DFT results

GGA-PBE gives Li2MgTl (110) in Fm-3m (9.4 Å film) (remark: doubtful: it includes the strain energy of another functional's geometry) a surface energy of 0.56 J/m².
SevenNet-0 (machine-learned potential) gives the (10-10) surface of MgZnO2 in R-3m (3.5 Å film) a surface energy of 1.43 J/m².
r2SCAN+rVV10 gives a two-dimensional crystal of 2H-MoTe2 (2 layers) a calculated smallest direct gap of 1.131 eV. When bulk MoTe2 (P63/mmc) is measured, the smallest direct gap is 1.06 eV (spectroscopic ellipsometry).
GGA-PBE predicts that the (010) surface of NbW4 in Fmmm (6.7 Å film) has a calculated band gap of 0.00 eV.
GGA-PBEsol predicts that CdPb3Te4 (100) in C2/m (21.9 Å film) has an electron affinity of 3.62 eV.
SevenNet-0 (machine-learned potential) predicts that F_O in antiperovskite Ca3OPb in Pm-3m (1 in 7) has a substitution energy of 0.30 eV.
DFT-LDA gives face-centered tetragonal In (100) (8.4 Å film) (remark: doubtful) a density of states within about 0.2 eV of the Fermi level of 0.373 states/eV per atom.
GGA-PBE predicts that Ti2HfCN2 in Imm2 (remark: doubtful: it includes the strain energy of another functional's geometry) has a formation energy of -1.47 eV per atom.
PET-OMAD-S (machine-learned potential) gives NbRu2Ti in Fm-3m a volume of 14.8 Å³ per atom.
DFT-LDA gives Al2CuNi in P4/mmm a density of states within about 0.4 eV of the Fermi level of 0.233 states/eV per atom.
r²SCAN predicts that Ga_Zn (next to 1 Se and 3 Te) in CdSeTeZn in P1 (1 in 6) has a substitution energy of 1.13 eV.
GGA-PBEsol predicts that BiSbSeTe2 (010) in Cm (8.5 Å film) has a calculated smallest direct gap of 0.531 eV.
MACE-MPA-0 (machine-learned potential) predicts that In3Al2N2As3 in Cm has a volume of 20.2 Å³ per atom.
BLYP gives Sr3CaHg2Sn2 in P-4m2 a transverse speed of sound in a polycrystal of 1.971 km/s and an elastic Debye temperature of 201.0 K.
DFT-LDA gives Mo4SSeTe6 in Pm a shear modulus (Hill average) of 33.43 GPa, a Young's modulus (Hill average) of 80.58 GPa and a Poisson's ratio (Hill average) of 0.205.
AM05 gives Al3AsP2 (11-20) in P3m1 (9.9 Å film) an electron affinity of 4.47 eV.